Simulation summary

At the r²SCAN level, BaHfSb2S2 (P4mm) shows a volume per atom of 25.8 Å³ per atom.
At the PET-OMat-S (machine-learned potential) level, GeGa2Te4 (I-4m2) shows a volume per atom of 28.5 Å³ per atom.
According to PET-MAD-S 1.6 (machine-learned potential), CuS (F-43m) has a volume per atom of 17.2 Å³ per atom. When CuS (P63/mmc) is measured, the volume is 17.01 Å³/atom (diffraction).
According to LDA, Co3NiSi8 (Cmmm) (+1% biaxial strain in the (001) plane) has a volume per atom of 12.5 Å³ per atom.
At the PET-OMat-S (machine-learned potential) level, Ir7Ni (C2/m) (+2.4% biaxial strain in the (100) plane) shows a volume per atom of 14.6 Å³ per atom.
According to PBEsol, ordered ZnS0.5Se0.5 (Cm) has a volume per atom of 20.8 Å³ per atom.
At the PBE level, SrCo2P4 (Fddd) shows a volume per atom of 16.6 Å³ per atom.
According to PBEsol, HfMoN2 (P-3m1) has a volume per atom of 10.7 Å³ per atom.
At the PET-OMAD-S (machine-learned potential) level, Ag6GeCrS8 (Pm) shows a volume per atom of 21.1 Å³ per atom.
At the MEAM (force field) level, MnFeNi6 (P4/mmm) (-2% biaxial strain in the (001) plane) shows a volume per atom of 11.1 Å³ per atom.
According to MACE-MPA-0 (machine-learned potential), Co2TiRuSi8 (Pmm2) has a volume per atom of 14.2 Å³ per atom.
At the SevenNet-0+D3(BJ) (machine-learned potential) level, TiSiO4 (titanium orthosilicate) (F-43m) (-0.75% biaxial strain in the (001) plane) shows a volume per atom of 20.7 Å³ per atom.